[PBEsol] YIrC2 (Amm2): electrical resistivity at 300 K = 36.3 μΩ-cm
[r²SCAN] ZnMoO4 (I-4), no spin: theoretical minimum direct band gap = 4.86 eV [expt.: ZnMoO4 (P2/c): optical gap = 3.17 eV (at an unstated temperature, by optical absorption, on a powder of microcrystals)]
[Boltzmann equation in r²SCAN] AcRhF6 (R-3), temperature: 300: average lattice thermal conductivity at 300 K from the Boltzmann transport equation with r2SCAN = 3.30 W/(m·K)
[PBEsol] Hf2MoB2 (P4/mbm): ρ_calc = 12.09 g cm⁻³, Fermi-level density of states = 0.48 per eV per atom